First-principles data

Al3B2P4Sb (R3m, No. 160) by N12 → atomic volume 17.0 Å3/atom
SrCaMo2O8 (I-4) by r²SCAN → bulk modulus 79 GPa
GaAlNP (Pmn21, No. 31) by GGA-PBEsol → cell parameter a 3.472 Å, b 6.169 Å, unit-cell edge length c 5.656 Å, mass density 3.885 g/cc, average nearest-neighbour interatomic distance 2.024 Å
NaYAs2O7 (C2) by r²SCAN+D3(BJ) (remark: doubtful: it includes the strain energy of another functional's geometry) → ΔE_f -2.18 eV per atom
MgTiSiO5 (Cc, No. 9) by MACE-MPA-0 (machine-learned potential) → ΔE_f -3.00 eV per atom
CsCdTlCl6 (P312, No. 149) by HSE → min. optical phonon freq. at Γ (imag. as negative) 42.28 cm-1
Al2Ga2NAs3 (Pmm2, No. 25) by HSE → atomic volume 19.2 Å3/atom
CdZn5SSe5 (Cm) by r²SCAN → ΔE_f -0.84 eV per atom
Rh10SnPb (C2/m), -1% uniaxial strain along [100] by HSE → atomic volume 14.6 Å3/atom
ScIn3GaN5 (R3m), -1.5% biaxial strain in the (0001) plane by HSE (remark: without LO-TO splitting) → highest Γ-point phonon frequency 714 cm-1
SrCaSc2P2O2 (Pm, No. 6) by r²SCAN → hole eff. mass (directional harmonic avg.) 0.666 mₑ, maximum zone-centre phonon frequency ω_max of the modelled cell 589.2 cm-1
Cd6S5Se (P-3m1, No. 164) by GGA-PBEsol → ΔE_f -0.54 eV per atom
MnInSn (I4mm) by GGA-PBEsol → mass density 7.814 g/cc, average nearest-neighbour interatomic distance 2.846 Å, cell parameter a 3.146 Å, unit-cell edge length c 12.39 Å, average distance from the In site to its 14 nearest neighbors 3.265 Å
In4GaAs4Sb (R3m, No. 160), on the lattice of In4GaP4Sb by SevenNet-l3i5 (machine-learned potential) → min. optical phonon freq. at Γ (imag. as negative) 13.75 cm-1
YAgTe2 (Pmm2, No. 25) by PBE0 → atomic volume 28.8 Å3/atom
Pt3Ag2Cu (P-3m1), -1% uniaxial strain along [11-20] by r²SCAN → atomic volume 15.2 Å3/atom
AgCuF6 (R-3, No. 148), -1.2% biaxial strain in the (11-20) plane by HISS (remark: without LO-TO splitting) → highest Γ-point phonon frequency 616 cm-1
Al2Ga3P4Sb (R3m, No. 160) by PBEsol0+SOC → calculated band gap E_g 0.93 eV
spinel CuGa2O4 (Fd-3m, No. 227) by SOGGA → atomic volume 10.3 Å3/atom
KF (Fm-3m) by HSE → calculated band gap E_g 8.08 eV; vs measured: band gap = 10.7 eV (rocksalt)
Mo2SnN (P63/mmc, No. 194) by r²SCAN+SOC → DOS near E_F (about ±0.2 eV) 0.748 states/eV per atom
K3Cu3Sb2 (R-3m) by PET-OMAD-S (machine-learned potential) (remark: without LO-TO splitting) → highest Γ-point phonon frequency 250 cm-1
Ba2LaRuO6 (R-3, No. 148) by r²SCAN+SOC (remark: not the ground state) → total magnetic moment per atom 0.30 μ_B/atom
Mn2CoAl (F-43m, No. 216), +3% biaxial strain in the (110) plane by r²SCAN+rVV10 (remark: doubtful: the run may have ended in a false, metastable or unconverged electronic or spin state) → atomic volume 13.3 Å3/atom
NaLiBe2As2 (P-3m1, No. 164) by MACE-MPA-0 (machine-learned potential) → atomic volume 17.2 Å3/atom
CoMn7 (Fm-3m, No. 225) by TM (remark: doubtful) → ΔE_f 0.08 eV per atom
In5Al2As4Sb3 (R3m, No. 160) by GGA-PBEsol → ΔE_f -0.15 eV per atom
AgAlSe2 (P3m1, No. 156), +1.5% uniaxial strain along [1-100] by HSE → atomic volume 21.6 Å3/atom; vs measured: unstrained AgAlSe2 (I-42d): volume = 23.83 Å³/atom (diffraction)
Mo2SiGe3 (C2) by GGA-PBEsol → min. optical phonon freq. at Γ (imag. as negative) 105.8 cm-1
Mg3Cu3S4Te2 (P3m1, No. 156) by HSE → DOS near E_F (about ±0.4 eV) 0.445 states/eV per atom
As2SSe2 (R-3m, No. 166), +3% biaxial strain in the (0001) plane by vdW-DF-cx → atomic volume 22.6 Å3/atom
ZnAsSe2S (P-1), on the lattice of ZnPSe2S by r²SCAN+D3(BJ) → min. optical phonon freq. at Γ (imag. as negative) 48.42 cm-1